Simulation summary

## trigonal Cs2KI3(11-20) surface [P-3m1], 10.5 Å thick film
HSE06 results
calculated energy gap: 4.42 eV

## Pt6PbAl [P4/mmm]
mBEEF results
calculated energy gap: 0.00 eV

## rhombohedral PbSnTe2(11-20) surface [R-3m], 6.7 Å thick film
HSE06 results
calculated energy gap: 0.00 eV

## IrCo [Pnma], (001) surface, 10.3 Å film
HISS results
calculated energy gap: 0.00 eV

## CsKS2 [P-62m]
HSE06 results
calculated energy gap: 2.64 eV

## monoclinic calcium metatantalate(010) surface [C2/m], 5.7 Å thick film
PBEsol results
calculated energy gap: 3.76 eV
experiment: bulk CaTa2O6 (phase not stated): band gap = 4.0 eV

## tetragonal Ti3AuAl2(110) surface [P4/mmm], 6.0 Å thick film
vdW-DF3-opt1 results
calculated energy gap: 0.00 eV

## orthorhombic Cs2Pt2NiSe4 [Fmmm]
HSE06 results
calculated energy gap: 2.02 eV

## monoclinic SrNiSnSi [Pm]
HSE06 results
calculated energy gap: 0.00 eV

## monoclinic Ni4CoAu2In3 [Pm]
HSE06 results
calculated energy gap: 0.00 eV

## monoclinic Te2O2SeS [Pm]
r2SCAN+D3(BJ) results
calculated energy gap: 1.64 eV

## orthorhombic IrNi5(010) surface [Amm2], 7.6 Å thick film
v2-sregTM results
calculated energy gap: 0.00 eV

## tetragonal Ti2NbCN2 [I4mm]
PBEsol results
calculated energy gap: 0.00 eV

## monoclinic InGaS2 [P21/m]
r2SCAN+D3(BJ)-ATM results
calculated energy gap: 1.07 eV

## monoclinic GaAl2N3 [Cc]
GW (G0W0 from HSE06) results
calculated energy gap: 5.07 eV
experiment: GaAl2N3 (alloy, P63mc): band gap = 4.87 eV (film, optical transmittance and reflectance)

## ZrVSe4 [P2/m], sheet, 2 layers
HISS results
calculated energy gap: 0.00 eV

## Ti3W4, (0001)-oriented slab, thickness ≈ 13 Å, indexed as {111} in the underlying cubic cell, Ta substituted for the outermost W
r²SCAN results
calculated energy gap: 0.00 eV

## tetragonal MgZrN2(110) surface [I41/amd], 7.9 Å thick film
HISS results
calculated energy gap: 2.18 eV

## orthorhombic Fe6Pd8CoNi [Cmmm]
HSE06 results
calculated energy gap: 0.00 eV

## tetragonal CaY2Pd [P4/mmm]
r²SCAN results
calculated energy gap: 0.00 eV

## MgRh2Si [Cmcm]
HSE06 results
calculated energy gap: 0.00 eV

## orthorhombic germanium disulphide [Fdd2]
HSE06 results
remark: doubtful: it relaxed to a cell whose proportions differ from the given one's by over 8%
calculated energy gap: 3.54 eV
experiment: GeS2 (amorphous): optical gap = 3.07 eV (298 K, Tauc gap)

## rutile molybdenum(IV) oxide [P42/mnm]
HISS results
calculated energy gap: 0.00 eV

## tetragonal TaW2Mo4(110) surface [I4mm], 11.1 Å thick film
r²SCAN results
calculated energy gap: 0.00 eV